We ran PET-OMAD-S+D3(BJ) (machine-learned potential) on AlAgKF5 [Pmmm] (+2.25% shear strain between [001] and [100]) and found that its E_strain is 0.408 meV per atom and its shear stress σ_s is 0.408 GPa.
When Al2PSb [P3m1] is calculated with PET-OMat-S (machine-learned potential), the atomic volume is 25.3 Å³/atom.
When epsilon-W2C (-1.5% biaxial strain in the (0001) plane) is calculated with r2SCAN, the atomic volume is 12.3 Å³/atom.
We ran PBE on cubic NbKO3 (+0.75% biaxial strain in the (001) plane) and found that its calculated bandgap is 1.36 eV.
When Li2AuSb [F-43m] (on the lattice of Li2AgSb) is calculated with PBEsol, the electronic DOS in a window of about ±0.2 eV centered on the Fermi energy is 0.084 states/eV per atom.
When Sn3GeO8 [C2/m] (-1.5% biaxial strain in the (001) plane) is calculated with PBEsol, the atomic volume is 11.3 Å³/atom.
We ran B3LYP on Ba3ZrTi2O9 [Pmm2] (-2.4% uniaxial strain along [010]) and found that its calculated bandgap is 4.03 eV.
When NiAs-type MoN (-3% uniaxial strain along [1-100]) is calculated with PET-OMAD-S (machine-learned potential), the E_strain is 12.64 meV per atom and the uniaxial normal stress (compression negative) is -15.03 GPa.
We ran SevenNet-0 (machine-learned potential) on AlCuTe2 [P3m1] and found that its elastic modulus C44 is 13.84 GPa, its Poisson's ratio ν_H in the Hill approximation is 0.354, its longitudinal acoustic velocity (polycrystalline average) is 3.679 km/s, its aggregate shear-wave velocity V_S is 1.747 km/s and its Debye temperature Θ_D from the average sound velocity is 192.6 K. As measured, AlCuTe2 (chalcopyrite, I-42d) has a Debye temperature of 303 K.
When In4GaSbAs4 [I4mm] is calculated with BLYP (remark: doubtful), the electronic DOS in a window of about ±0.2 eV centered on the Fermi energy is 0.479 states/eV per atom.
We ran r2SCAN on W3MoS6Se2 [Cm] (-0.8% uniaxial strain along [001]) (remark: doubtful) and found that its conduction-band effective mass is 0.51 mₑ.
We ran PBEsol on Nb4CN3 [Cmmm] (on the lattice of Hf4CN3) and found that its calculated bandgap is 0.00 eV.
We ran LAK on Co [Fm-3m] and found that its bulk elastic modulus is 184 GPa. When it is measured, the bulk modulus is 187 GPa (fcc).
When ZnSnCd2O4 [Pmm2] is calculated with PBE+D3, the calculated minimum direct band gap is 1.555 eV.
When ZrMoS4 [P-6m2] is calculated with PBE+D3(BJ), the atomic volume is 19.3 Å³/atom.
When WV [Cmmm] (+1% biaxial strain in the (001) plane) is calculated with PBEsol, the atomic volume is 14.5 Å³/atom.
We ran MACE-MPA-0 (machine-learned potential) on Ni3Ru2Ta2Si8 [R3m] and found that its lowest optical phonon frequency at Γ (imaginary shown as negative) is 35.01 cm-1.
When TiCeKO4 [P4/nmm] is calculated with MACE-MPA-0 (machine-learned potential), the lowest optical phonon frequency at Γ (imaginary shown as negative) is 49.66 cm-1.
We ran LDA on NbTaP2 [C2] (-0.5% biaxial strain in the (010) plane) and found that its E_strain is 0.993 meV per atom and its mean in-plane stress σ_∥ (positive = tensile) is -2.111 GPa.
We ran PBEsol on SnSiO4 [C2] (+0.75% uniaxial strain along [010]) (remark: doubtful) and found that its hole effective mass (harmonic mean over directions) is 6.914 mₑ.
We ran PBE on tetragonal rutile SnO2 (+3.38% shear strain between [100] and [001]) and found that its hole effective mass (harmonic mean over directions) is 1.504 mₑ.
When Cd4Se3Te [P3m1] (-1.5% uniaxial strain along [0001]) is calculated with bond-order (force field), the atomic volume is 28.9 Å³/atom.
We ran PBE on a nanosheet of BiSbS3 (+2.4% biaxial strain in its plane) and found that its electron affinity (EA) is 5.18 eV.
When RuPdSi2 [P21] is calculated with SevenNet-l3i5 (machine-learned potential), the isotropic shear modulus μ (Hill approximation) is 44.39 GPa and the polycrystalline Young's modulus (Hill) is 124.5 GPa.
When CrTiSr2O6 [P4/mmm] (-1.5% biaxial strain in the (001) plane) is calculated with PBE, the atomic volume is 11.6 Å³/atom.
We ran GFN1-xTB (tight binding) on Ga2PAs [P3m1] (remark: without LO-TO splitting) and found that its highest optical phonon frequency at Γ is 301 cm-1.
We ran PBE0 on VBiC2 [P63mc] and found that its calculated bandgap is 1.05 eV.
When PbGeTi2O6 [I4mm] (-1% biaxial strain in the (001) plane) is calculated with PBE (remark: doubtful), the conduction-band effective mass is 1.29 mₑ.
We ran EDIP (force field) on 21R-SiC [R3m] (-0.75% uniaxial strain along [0001]) and found that its atomic volume is 10.3 Å³/atom. In the lab, unstrained SiC (P3m1) shows a volume of 10.34 Å³/atom (diffraction).
We ran MACE-MPA-0 (machine-learned potential) on CuAgSr4O8 [C2/m] (-4.5% biaxial strain in the (001) plane, other dimensions held) and found that its E_strain is 51.57 meV per atom and its mean in-plane stress σ_∥ (positive = tensile) is -14.65 GPa.
We ran PBE on Ti2Hg3MgSe8 [C2] and found that its formation enthalpy is -0.62 eV/atom.
We ran PBE on PtNi3Si4 [Cmc21] (+0.8% uniaxial strain along [010]) and found that its length of lattice vector a is 6.791 Å, its b is 11.62 Å, its length of lattice vector c is 5.311 Å, its density is 7.662 g/cm^3, its average distance from each atom to its closest neighbor is 2.325 Å and its shortest Ni–neighbor distance in the first coordination shell is 2.307 Å.